[PBE0] Sr2ZrTiO6 in Fm-3m, no. 225: calculated band gap = 4.74 eV
[GGA-PBE] RbKSn2O3 in R-3m: calculated band gap = 1.18 eV
[HSE06] P2Se3 in P21/c, sheet, 1 layer: calculated band gap = 2.69 eV
[revTPSS] ordered In0.75Al0.25As in Cm, no. 8: calculated band gap = 0.53 eV
[PBE+D3] 2H-AlP(10-10), thickness t = 10.0 Å: calculated band gap = 1.81 eV; vs observed: bulk AlP (F-43m): band gap = 2.5 eV (0 K)
[PBE0@PBE] β-Ga2O3(100), thickness t = 11.9 Å: calculated band gap = 4.73 eV; vs observed: bulk Ga2O3 (β, C2/m): optical gap = 4.7 eV (single crystal, (100) face, UV transmission)
[r²SCAN] CaBe2Ge2 in P4/nmm, no. 129: calculated band gap = 0.00 eV
[HSE06@PBE] NaLaO2 in R-3m, (11-20) surface, 5.4 Å film: calculated band gap = 3.11 eV
[HSE03] Al2In2GaP5 in Pm, no. 6: calculated band gap = 1.88 eV
[r²SCAN] ordered GaAs0.5Sb0.5 in P3m1, no. 156: calculated band gap = 0.00 eV; vs observed: GaAs0.5Sb0.5 (alloy, F-43m): band gap = 0.81 eV
[GGA-PBEsol] α-GeSe in Pnma, sheet, 2 layers: calculated band gap = 0.96 eV; vs observed: GeSe (Pnma): band gap = 1.26 eV (nanostructure, 4 layers, diffuse reflectance)
[HSE06] t-ZrO2(101), thickness t = 11.8 Å: calculated band gap = 5.29 eV; vs observed: bulk ZrO2 (tetragonal, P42/nmc): band gap = 5.8 eV
[GGA-PBE] SnSi3CGe3(010) in Cm, no. 8, thickness t = 3.8 Å: calculated band gap = 0.67 eV
[GGA-PBE] ordered Ge0.75Si0.25(11-20) in P3m1, no. 156, hydrogen-terminated film, 9.9 Å thick: calculated band gap = 1.14 eV
[HSE06@PBE] wurtzite GaAs in P63mc, (11-20) surface, 10.0 Å film: calculated band gap = 1.80 eV; vs observed: bulk GaAs (phase not stated): band gap = 1.4 eV (direct, absorption edge)
[GW (G0W0 from PBE)] AlSb: calculated band gap = 1.64 eV; vs observed: band gap = 1.6 eV (300 K)
[LDA] ordered Rb0.5K0.5Cl(110) in P4/mmm, no. 123, thickness t = 12.5 Å: calculated band gap = 4.83 eV
[HSEsol] brookite (TiO2): calculated band gap = 3.75 eV; vs observed: band gap = 3.2 eV (brookite)
[HSE06@PBE] AgAsO3 in C2/c: calculated band gap = 2.24 eV
[LAK] ordered Sb2Se0.5Te2.5 in C2/m, no. 12, nanosheet, 1-layer-thick film: calculated band gap = 0.81 eV
[r²SCAN] BiSbSeSTe, nanosheet: calculated band gap = 1.29 eV
[GGA-PBE] Ti2CoNiSi2 in Pmn21, no. 31: calculated band gap = 0.00 eV
[r²SCAN] YCuAs2(100) in P4/nmm, no. 129, thickness t = 5.8 Å: calculated band gap = 0.00 eV
[HSE06@PBE] A-type La2O3: calculated band gap = 5.73 eV; vs observed: band gap = 6.0 eV (approximate)